Computed values

formula & space group & case & method & atomic volume [Å3/atom] & lab value \\
\hline
K2Sb2HfS6 & P-3 & - & MACE-MPA-0 (machine-learned potential) & 28 & - \\
Nb4As3P & C2 & +0.8% biaxial strain in the (010) plane & r2SCAN & 17 & - \\
LiAu$_2$CuSe$_2$ & P$\bar{6}$m2 & - & PBE & 17 & - \\
TiO2 & P3221 & - & GFN1-xTB (tight binding) & 17 & TiO2 (P42/mnm): volume = 10.40 Å³/atom (diffraction) \\
GeGa$_2$Te$_4$ & I$\bar{4}$m2 & - & PBE & 28 & - \\
silica (SiO$_2$) & Cmcm & - & PBEsol & 18 & SiO2 (P3221): volume = 12.56 Å³/atom (diffraction) \\
ZrSnGe2O8 & Cmmm & - & SevenNet-0 (machine-learned potential) & 11 & - \\
rhombohedral bismuth ferrite & R3c & (0001) in-plane biaxial strain of -0.75% & MACE-MPA-0 (machine-learned potential) & 13 & unstrained BiFeO3 (R3c): volume = 12.36 Å³/atom (296 K, diffraction) \\
Gd$_3$ZnGe$_2$ & Pnma & - & PBE+U & 24 & - \\
Ti$_2$Sn$_2$S$_7$Se & P3m1 & +0.8% [1$\bar{1}$00] uniaxial strain & PBE+D3(BJ) & 21 & - \\
rutile GeO2 & P42/mnm & +2% biaxial strain in the (100) plane & revPBE+D3(BJ) & 10 & unstrained GeO2 (P42/mnm): volume = 9.26 Å³/atom (diffraction) \\
ZrTa2Nb2N5 & I4/mmm & - & r2SCAN & 11 & - \\
KLaPbNbO$_6$ & F$\bar{4}$3m & under an applied pressure of 2.5 GPa & PBEsol & 14 & - \\
GaB3N2As2 & Imm2 & - & PBE+D3(BJ) & 15 & - \\
cotunnite-type calcium hydride & Pnma & - & PBEsol & 11 & volume = 12.23 Å³/atom (293 K, diffraction) \\
PdPtAu$_2$ & P$\bar{6}$m2 & - & MACE-MPA-0 (machine-learned potential) & 17 & - \\
Si$_5$C$_3$ & Cm & (001) in-plane biaxial strain of -1.6% & GFN1-xTB (tight binding) & 13 & - \\
Mg$_4$Se$_3$Te & Cm & (001) in-plane biaxial strain of +1.5% & PET-MAD-S 1.6 (machine-learned potential) & 28 & - \\
AlB$_5$P$_6$ & Amm2 & - & PBE+D3(BJ) & 16 & - \\
AlGaZnO$_4$ & R3m & - & PBE & 11 & - \\
WSSe & P$\bar{3}$m1 & - & PET-MAD-S 1.6+D3(BJ) (machine-learned potential) & 19 & - \\
AgScTe$_2$ & P4/mmm & under an applied pressure of 1 GPa & PBE & 26 & - \\
Zn4SeS3 & P-43m & at 5 GPa & SevenNet-0+D3(BJ) (machine-learned potential) & 19 & - \\
BAl3As4 & P-43m & - & PET-OMat-S (machine-learned potential) & 21 & - \\